Formula  Symmetry  expt.  Functional  Mean atomic volume [Å³/atom]
orthorhombic Pd2Te  Pnma, orthorhombic  -  DFT (r2SCAN)  19.0
LaIr3B2  P6/mmm  volume = 13.82 Å³/atom (diffraction)  DFT (r2SCAN)  13.9
rhombohedral Mg5Pd5Sb  R3m, rhombohedral  -  r²SCAN+rVV10  16.6
triclinic Gd9Ti6NbO28  P1, triclinic  -  DFT (r2SCAN)  12.5
tetragonal CsRh2P2  I4/mmm, tetragonal  -  DFT (r2SCAN)  22.3
KTaN2  I-42d  -  SCAN  18.1
tetragonal GaGeNbO6  P-421m, tetragonal  -  hybrid DFT (HSE06)  10.3
Co17Al15  Fm-3m  -  DFT (r2SCAN)  11.3
orthorhombic Ga3AsS3  Pmm2, orthorhombic  -  DFT (r2SCAN)  22.6
triclinic K2GeH2  P-1, triclinic  -  DFT (r2SCAN)  29.9
hexagonal InGaO3  -  volume = 11.42 Å³/atom (diffraction)  hybrid DFT (HSE06)  11.5
hexagonal Al5C3O  P63mc, hexagonal  -  DFT (r2SCAN)  11.5
monoclinic Cu6As4S9  P21, monoclinic  Cu6As4S9 (P1): volume = 18.98 Å³/atom (diffraction)  r²SCAN+rVV10  18.7
Mg2ZnN2  I4/mmm  -  HSEsol  15.7
rhombohedral PbGeTe2  R3m, rhombohedral  -  DFT (r2SCAN)  31.3
trigonal Ni3W4S8Br6  P312, trigonal  -  r²SCAN+rVV10  21.2